Computed values

Co3Sn2S2 [R-3m] was studied in vdW-DF2, where its formation energy equals -0.23 eV/atom. orthorhombic strontium tetraborate [Pmn2_1] was studied in HSEsol, where its formation energy equals -2.83 eV/atom. Experiment gives SrB4O7 (Pmn21) a formation enthalpy of -3332.6 kJ/mol (orthorhombic, 298 K). Within vdW-DF-cx, half-Heusler LuPtBi [F-43m] is found to have a formation energy of -0.96 eV/atom. monoclinic GdCd4O(BO3)3 [Cm] was studied in vdW-DF2, where its formation energy equals -2.24 eV/atom. Within revPBE, scheelite-type potassium periodate is found to have a formation energy of -0.57 eV/atom. Experimentally, it has a formation enthalpy of -467.2 kJ/mol (298 K). B1 holmium nitride was studied in HSE06+D3, where its formation energy equals -2.04 eV/atom. When it is measured, the formation enthalpy is -356 kJ/mol (rock salt). Within HSE06, corrected for spin-orbit coupling, Heusler Pd2HfIn is found to have a formation energy of -0.83 eV/atom. Within rVV10, monoclinic lanthanum oxysulfate [C2/c] is found to have a formation energy of -2.87 eV/atom. monoclinic tungsten dioxide [P2_1/c] was studied in optB86b-vdW, where its formation energy equals -2.09 eV/atom. When it is measured, the formation enthalpy is -134 kcal/mol. Within vdW-DF2, monoclinic Pr2Te4O11 [C2/c] is found to have a formation energy of -2.01 eV/atom. rock-salt TmAs [Fm-3m] was studied in GGA-PBE, where its formation energy equals -1.51 eV/atom. Experimentally, it has a formation enthalpy of -72.8 kcal/mol, or -1.58 eV/atom (NaCl structure). Heusler Pd2HfAl [Fm-3m] was studied in LAK, where its formation energy equals -0.71 eV/atom. YAB (YAB) [R32] was studied in PBE0, where its formation energy equals -2.97 eV/atom. demicheleite-(I) (bismuth sulfoiodide) was studied in revPBE+D3, where its formation energy equals -0.49 eV/atom. In experiments on BiSI (Pnma), the formation enthalpy is -121.7 kJ/mol (powder, 298 K, EMF of concentration cells). Within GGA-PBE, EuCdGeSe4 [Ama2] is found to have a formation energy of -0.88 eV/atom. Within r2SCAN-L, CdI2-type vanadium(II) chloride [P-3m1] is found to have a formation energy of -1.56 eV/atom. Measurements on it find a formation enthalpy of -452 kJ/mol, or -1.56 eV/atom (298 K). Within BLYP, monoclinic potassium disilicate [Cc] (remark: it relaxed far from the starting structure) is found to have a formation energy of -2.60 eV/atom. Experimentally, it has a formation enthalpy of -2508.7 kJ/mol, or -2.889 eV/atom (monoclinic, 298 K). rhombohedral BiFeO3 [R3c] was studied in r²SCAN, where its formation energy equals -1.48 eV/atom. Within GGA-PBEsol, sulvanite Cu3VS4 is found to have a formation energy of -0.62 eV/atom. Within r2SCAN+D3, C14 TaMn2 is found to have a formation energy of -0.11 eV/atom. When it is measured, the formation enthalpy is -43 kJ/mol, or -0.15 eV per atom (give or take 0.026, by direct synthesis calorimetry). bismuthinite (Bi2S3) [Pnma] was studied in BEEF-vdW, with its ensemble's spread, where its formation energy equals -0.38 eV/atom. In experiments on Bi2S3 (Pnma), the formation enthalpy is -143.1 kJ/mol (bismuthinite). Within GGA-PBEsol, NdScO3 [Pnma] is found to have a formation energy of -3.57 eV/atom. schreibersite (triiron phosphide) was studied in revPBE+D3, where its formation energy equals -0.46 eV/atom. In experiments on Fe3P (I-4), the formation enthalpy is -164 kJ/mol, or -0.4249 eV/atom (tetragonal, 298 K). Within revPBE+D3, cubic silicon hexaboride (remark: D3 may have made this false) is found to have a formation energy of 0.44 eV/atom. In the lab, SiB6 (phase not stated) shows a formation enthalpy of -122 kJ/mol.